Computed values

Au2Ni4In2BC (space group I4/mmm) by SOGGA11 → mean atomic volume 14.1 Å³ per atom
CuS2 (space group Pnnm) by AM05 → mean atomic volume 15.8 Å³ per atom; vs measured: CuS2 (P21): volume = 15.46 Å³/atom (293 K, diffraction)
Hf2Mo2C3N (space group Pmmm, no. 47) by PET-OMAD-S (machine-learned potential) → mean atomic volume 11.1 Å³ per atom
HfSi2C3 (space group P3m1) by r2SCAN meta-GGA → mean atomic volume 12.1 Å³ per atom
zinc-blende beryllium sulfide (space group F-43m, no. 216) by r2SCAN meta-GGA → mean atomic volume 14.5 Å³ per atom
Co4Ti3Fe (space group Im-3m, no. 229) by EAM (force field) → mean atomic volume 13.3 Å³ per atom
TaNb2WP4 (space group Pmm2, no. 25) by HISS → mean atomic volume 15.1 Å³ per atom
Ba2CaSeO6 (space group Fm-3m) by HSE06 hybrid DFT → mean atomic volume 13.7 Å³ per atom
RbKZn2P2 (space group P-3m1) by optB86b-vdW → mean atomic volume 25.0 Å³ per atom
magnesium boron nitride (space group P63/mmc, no. 194) by r2SCAN meta-GGA → mean atomic volume 12.4 Å³ per atom; vs measured: volume = 12.46 Å³/atom (diffraction)
AuCuIn2Te4 (space group I-42m, no. 121) by TM → mean atomic volume 31.0 Å³ per atom
B3AlP3As (space group Amm2) by r²SCAN+SOC → mean atomic volume 14.4 Å³ per atom
Cs6AgAuO2 (space group P-6m2) by r2SCAN meta-GGA → mean atomic volume 39.1 Å³ per atom
La2IrAg (space group P4/mmm) by rMS-RPBEl → mean atomic volume 24.7 Å³ per atom
PbSnSSe (space group P2/m), -0.5% uniaxial strain along [100] by PET-OMat-S (machine-learned potential) → mean atomic volume 27.5 Å³ per atom
Ga5BN6 (space group P3m1) by r²SCAN+SOC → mean atomic volume 10.5 Å³ per atom
Ag4Sn2SeS3Te2 (space group P1, no. 1) by SevenNet-0+D3(BJ) (machine-learned potential) → mean atomic volume 27.4 Å³ per atom
Hg3ZnSeTe3 (space group Pmm2) by Stillinger-Weber (force field) → mean atomic volume 30.9 Å³ per atom
CsYS2 (space group R-3m, no. 166) by r2SCAN meta-GGA → mean atomic volume 29.2 Å³ per atom
Rb3KH4 (space group Cmmm, no. 65) by DFT-LDA → mean atomic volume 22.4 Å³ per atom
Zn3Al (space group I4/mmm, no. 139) by HSE06 hybrid DFT → mean atomic volume 15.7 Å³ per atom
MnRu (space group Pmma, no. 51) by r2SCAN meta-GGA → mean atomic volume 12.0 Å³ per atom
GaAl3N4 (space group R3m, no. 160), under 12 GPa pressure by PET-OMAD-S (machine-learned potential) → mean atomic volume 10.1 Å³ per atom
ZrTi2Si2 (space group P4/mbm) by r2SCAN meta-GGA → mean atomic volume 16.3 Å³ per atom